{"compound": "triclinic Ba4 Fe4 O11", "space_group": "P1", "method": "r2SCAN+U", "ρ [g/cm3]": 5.95, "decomposition energy (negative if stable) [meV per atom]": 14}
{"compound": "orthorhombic B1 Cl1 N2 Sr2", "space_group": "Pnma", "method": "DD-RSH-CAM with spin-orbit coupling", "calculated electronic band gap [eV]": 5.17}
{"compound": "trigonal Al2 Mg2 Se3 Te2", "space_group": "P-3m1", "method": "r²SCAN", "bulk modulus K [GPa]": 25}
{"compound": "columbite-type NiV2O6", "method": "PBEsol+DMFT at 600 K", "share of the density of states projected onto magnetic ions at the poorer edge of that gap [%]": 4}
{"compound": "rhombohedral O13 Ti8", "space_group": "R-3", "method": "r²SCAN", "E_form [eV per atom]": -3.19}
{"compound": "hexagonal Al1 B1 Ba1 F2 O3", "space_group": "P-62c", "method": "r²SCAN", "V/N [Å³ per atom]": 12.1, "expt.": "Al1 B1 Ba1 F2 O3 (P63/m): volume 12.12 Å³/atom (diffraction)"}
{"compound": "tetragonal In4 Rb1(112)", "space_group": "I4/mmm", "method": "r²SCAN", "specific surface energy [J/m2]": 0.45}
{"compound": "hexagonal Ge1 Mn2", "space_group": "P63/mmc", "method": "PBEsol+DMFT at 600 K with a fixed double counting, paramagnetic", "band gap of the paramagnetic state from DMFT [eV]": 0.0, "largest DMFT instantaneous local moment m_inst along the spin quantisation axis [μB]": 3.60, "largest long-time local moment (z component, paramagnetic DMFT) [μB]": 3.42}
{"compound": "orthorhombic Mn1 Si1 Tm1", "space_group": "Pnma", "method": "r²SCAN", "ρ [g/cm3]": 7.63, "decomposition energy (negative if stable) [meV per atom]": -11, "DOS(EF) [per eV per atom]": 0.75}
{"compound": "monoclinic As1 Ca4 Cl5(001)", "space_group": "C2/m", "method": "r²SCAN", "valence band maximum below the vacuum level [eV]": 5.03}
{"compound": "rhombohedral Br1 N1 Zr1", "space_group": "R-3m", "method": "diffusion Monte Carlo on cohesion (with LDA's fixed nodes)", "atomisation energy per atom calculated with diffusion QMC [eV per atom]": 5.986}
{"compound": "cubic In2 Pd1", "space_group": "Fm-3m", "method": "HSE06", "calculated electronic band gap [eV]": 0.00}
{"compound": "wolframite-type ScNbO4", "space_group": "P2/c", "method": "r2SCAN, harmonic", "frequency of the lowest-lying optic mode at the Brillouin-zone centre (r²SCAN, imaginary taken as negative) [cm^-1]": 140, "ω_max(Γ) (r2SCAN, no LO-TO splitting) [cm^-1]": 821, "lowest r2SCAN vibrational frequency among modes that double the unit cell (negative for an imaginary mode) [cm^-1]": 60, "softest unstable phonon frequency calculated with the r2SCAN functional (negative, or 0 if there is none) [cm^-1]": 0, "highest r2SCAN phonon frequency [cm^-1]": 850, "mean vibrational frequency from the r²SCAN functional [cm^-1]": 380}
{"compound": "orthorhombic Ba4 Cl1 S3(201)", "space_group": "Cmmm", "method": "r²SCAN", "specific surface energy [J/m2]": 0.37}
{"compound": "tetragonal La2 Mn2 O3 S2", "space_group": "I4/mmm", "method": "r²SCAN", "ρ [g/cm3]": 5.46, "decomposition energy (negative if stable) [meV per atom]": 9, "E_coh per atom [eV per atom]": 5.78}
{"compound": "cubic As1 Ca3 N1", "space_group": "Pm-3m", "method": "HSE06", "calculated lowest direct bandgap [eV]": 1.50}
{"compound": "orthorhombic Mg2 O5 Te1", "space_group": "Cmcm", "method": "r²SCAN", "ρ [g/cm3]": 4.37, "decomposition energy (negative if stable) [meV per atom]": 44, "E_coh per atom [eV per atom]": 4.57}
{"compound": "tetragonal K2 Na4 O5 Zn2", "space_group": "P42/mnm", "method": "HSE06", "calculated lowest direct bandgap [eV]": 2.77}
{"compound": "CrS", "space_group": "P63/mmc", "system": "(10-12) surface", "method": "r²SCAN", "specific surface energy [J/m2]": 0.60}
{"compound": "monoclinic Ba3 Bi1 O6", "space_group": "P21/c", "method": "r2SCAN+rVV10", "bulk modulus K [GPa]": 85}
{"compound": "Sc2Mo", "space_group": "P4/nmm", "method": "PBEsol", "E_form [eV per atom]": 0.02}
{"compound": "rhombohedral Eu1 O6 Sr2 Ta1", "space_group": "R-3", "method": "r²SCAN", "remark": "the magnetic order is undecided", "magnetization M [Bohr magnetons per atom]": 0.60}
{"compound": "trigonal Al1 O3 Si1", "space_group": "P-31m", "method": "HSE06", "calculated lowest direct bandgap [eV]": 7.25}
{"compound": "orthorhombic Mn3 Ti3 V2", "space_group": "Immm", "method": "r²SCAN", "bulk modulus K [GPa]": 101}
{"compound": "orthorhombic Mg1 O8 V4", "space_group": "Imm2", "method": "r2SCAN+U", "V/N [Å³ per atom]": 11.2}
{"compound": "LaPtCuGe2", "space_group": "P4/nmm", "method": "r²SCAN", "rigidity modulus [GPa]": 50, "modulus of elasticity [GPa]": 130}
{"compound": "monoclinic Al2 Cu2 Se1 Te3", "space_group": "C2", "method": "HSE06+D3", "V/N [Å³ per atom]": 24.9}
{"compound": "wurtzite-derived Mg2PN3(110)", "method": "r²SCAN", "specific surface energy [J/m2]": 1.87}
{"compound": "orthorhombic Ni1 Ti2 Zr1(132)", "space_group": "Cmcm", "system": "non-spin-polarized", "method": "r²SCAN", "work function [eV]": 3.73}
{"compound": "omega-phase Zr(11-22)", "method": "r²SCAN", "specific surface energy [J/m2]": 1.81, "expt.": "Zr (α (hcp), P63/mmc): mean surface energy 1.9 J/m²"}
{"compound": "tetragonal Ca1 S2 Sr1(110)", "space_group": "P4/mmm", "method": "r²SCAN", "valence band maximum below the vacuum level [eV]": 4.84}
{"compound": "monoclinic C6H10S", "space_group": "C2/c", "method": "evGW0 from r2SCAN", "evGW0 direct band gap [eV]": 7.04}